formula & space group & system & functional & remark & result & lab value \\
\hline
GaCu & P3m1 & - & GGA-PBE & - & average DOS within approximately ±0.2 eV of the Fermi level 0.332 states/eV per atom; orientationally averaged unscreened plasma frequency 7.898 eV; intraband plasma frequency ω$_{p}$ (E ∥ ab) 8.122 eV; ħω_p,c 7.430 eV; direction-averaged ρλ 8.502 10⁻¹⁶ Ω m²; bulk resistivity × MFP, basal plane 7.849 10⁻¹⁶ Ω m² & - \\
WC & P63mc & - & PET-OMat-S (machine-learned potential) & - & atomic volume 12.9 Å³/atom & WC (P-6m2): volume 10.38 Å³/atom (300 K, diffraction) \\
K2ReF4Cl2 & P4/mmm & - & GGA-PBE & without LO-TO splitting & highest optical phonon frequency at Γ 561 1/cm & - \\
hexagonal chromium disilicide & - & +2.4% uniaxial strain along [0001], other dimensions held & LDA & - & hole eff. mass (directional harmonic avg.) 1.059 m_0; elastic strain energy 8.479 meV/atom; uniaxial stress (tension positive) 9.722 GPa & unstrained CrSi2 (C40, P6222): hole mass 5 m_e (density-of-states, approximate) \\
2H beta-gallium(II) selenide & - & +1.12% shear strain between [1-100] and [0001] & PBE+D3(BJ) & without LO-TO splitting & highest optical phonon frequency at Γ 303 1/cm & unstrained GaSe (hexagonal layered (beta), P63/mmc): highest zone-centre phonon 306.4 cm⁻¹ (single crystal, Raman scattering) \\
silver(I) sulfide & Cmce, no. 64 & - & rev-vdW-DF2 & doubtful: it includes the strain energy of another functional's geometry & formation energy -0.06 eV atom⁻¹ & Ag2S (alpha orthorhombic, P21/c): formation enthalpy -32.59 kJ/mol, or -0.1126 eV/atom \\
TiCd$_{2}$SiO$_{6}$ & Fm$\bar{3}$m, no. 225 & - & r2SCAN+D3(BJ) & - & c$_{44}$ 127.7 GPa; ν$_{VRH}$ 0.292; polycrystalline longitudinal sound velocity 7.685 km s⁻¹; polycrystalline shear wave velocity 4.167 km s⁻¹; Debye temperature Θ$_{D}$ from the average sound velocity 641.4 K & - \\
cuprite (dicopper oxide) & - & - & GW (G0W0 from PBE) & - & calculated band gap 1.32 eV & band gap 2.2 eV (cuprite) \\
C49 titanium disilicide & Cmcm, no. 63 & +1.5% uniaxial strain along [010] & LDA & - & average DOS within approximately ±0.2 eV of the Fermi level 0.259 states/eV per atom & - \\
Rb2Ni3MnF12 & R-3m & - & r²SCAN & - & net magnetization 0.50 μB/atom & - \\
NaH6TeO6F & R3 & -2.4% uniaxial strain along [0001], other dimensions held & GGA-PBE & doubtful & hole eff. mass (directional harmonic avg.) 5.834 m_0 & - \\
SnMg$_{2}$GeO$_{6}$ & R3, no. 146 & - & r²SCAN & - & hole eff. mass (directional harmonic avg.) 2.049 m_0 & - \\
Ti2VCN2 & P-3m1 & -1.6% uniaxial strain along [0001] & GFN1-xTB (tight binding) & - & atomic volume 8.7 Å³/atom & - \\
Ag$_{2}$Fe$_{3}$TeO$_{8}$ & P$\bar{1}$, no. 2 & - & PBE+U & - & atomic volume 13.1 Å³/atom & - \\
Rb2InAlSe4 & I-42m & - & GGA-PBEsol & - & m$_{e}$* 0.24 m_0 & - \\
ScCu2InO4 & P-3m1 & - & GGA-PBEsol & doubtful & hole eff. mass (directional harmonic avg.) 2.681 m_0 & - \\
fluorite magnesium difluoride & Fm$\bar{3}$m, no. 225 & -3% uniaxial strain along [110], other dimensions held & rSCAN & - & elastic strain energy 6.257 meV/atom; uniaxial stress (tension positive) -6.151 GPa & - \\
rock salt tantalum monocarbide & - & - & GGA-PBEsol & - & atomic volume 11.0 Å³/atom & volume 11.04 Å³/atom (diffraction) \\
Os$_{4}$GeSi$_{3}$ & R3, no. 146 & - & MACE-MPA-0 (machine-learned potential) & - & atomic volume 14.0 Å³/atom & - \\
BiVO4 & P-4m2 & - & GGA-PBE & - & volumetric mass density 7.249 g/cm^3; average nearest-neighbor distance 2.043 angstrom; unit cell dimension a 3.468 angstrom; c-axis lattice parameter 6.168 angstrom; mean distance d$_{avg}$ of the 4 nearest atoms from the V site 1.878 angstrom & BiVO4 (pucherite, Pbcn): density 6.63 g/cm³ (calculated from unit cell, X-ray) \\
α-quartz germanium oxide & P3$_{2}$21, no. 154 & -0.75% uniaxial strain along [1-100] & GGA-PBEsol & - & m$_{e}$* 0.40 m_0 & - \\
AlTl$_{2}$In$_{3}$Sb$_{6}$ & C222, no. 21 & - & GGA-PBEsol & - & atomic volume 34.3 Å³/atom & - \\
SnSi$_{2}$Ge$_{3}$ & P3m1, no. 156 & +0.5% biaxial strain in the (0001) plane & PET-OMAD-S (machine-learned potential) & - & atomic volume 23.7 Å³/atom & - \\
TeMoO6 & P4mm & - & HSE06@PBE & - & calculated band gap 1.94 eV & - \\
Pb$_{3}$CGe$_{2}$ & P3m1, no. 156 & - & revTPSS & - & average DOS within approximately ±0.2 eV of the Fermi level 0.217 states/eV per atom & - \\
rock-salt LaAs & Fm-3m & -2.4% biaxial strain in the (001) plane & PBE+D3(BJ) & doubtful & average DOS within approximately ±0.2 eV of the Fermi level 0.128 states/eV per atom & - \\
Ga$_{2}$Y & P6/mmm, no. 191 & - & r²SCAN & without LO-TO splitting & highest optical phonon frequency at Γ 279 1/cm & - \\
GeGa4Te7 & P-3m1 & - & rev-vdW-DF2 & - & atomic volume 26.8 Å³/atom & - \\
AlBa$_{3}$As$_{3}$ & Cmce, no. 64 & +0.75% shear strain between [010] and [001] & GGA-PBE & - & m$_{e}$* 0.67 m_0 & - \\
GaYInScN$_{4}$ & P2/m, no. 10 & +1.6% uniaxial strain along [100] & PET-MAD-S 1.6 (machine-learned potential) & - & elastic strain energy 2.634 meV/atom; uniaxial stress (tension positive) 4.294 GPa & - \\
gray tin (elemental tin) & - & - & PET-OMAD-S (machine-learned potential) & - & G$_{VRH}$ 18.45 GPa; VRH Young's modulus 48.27 GPa; c$_{11}$ 57.82 GPa; c$_{12}$ 33.87 GPa; c$_{44}$ 24.66 GPa; ν$_{VRH}$ 0.308 & C11 69 GPa (semiconducting form), C12 29 GPa (diamond), C44 36.2 GPa (semiconducting form); Sn (I41/amd): shear modulus 20 GPa, Young's modulus 50 GPa, Poisson's ratio 0.33 (293 K, annealed) \\
YLaLi$_{6}$Sb$_{4}$ & P2/m, no. 10 & - & SevenNet-0+D3(BJ) (machine-learned potential) & - & bulk modulus B$_{0}$ 50 GPa & - \\